Calculated properties

1. ferroelectric LiNbO3 [R3c], (11-20) surface, 5.1 Å film: PBE E_vac − E_CBM 2.7 eV [experiment: LiNbO3 (R3c): electron affinity 1.5 eV]
2. (110)-oriented cubic gallium antimonide surface, 13.0 Å thick film: PBEsol+D3(BJ) calculated direct band gap 0.710 eV [experiment: bulk GaSb (zinc blende, F-43m): band gap 0.72 eV (300 K, optical absorption)]
3. WMoAl10 [No. 149], Pb_{Al} (site 1 of 5), 10% Pb doping: PBEsol D(E) averaged from about 0.4 eV below to about 0.4 eV above EF 0.267 states/eV per atom
4. (11-20)-oriented Mg2ZnS3 surface [No. 164], 9.1 Å thick film: revPBE IP 4.9 eV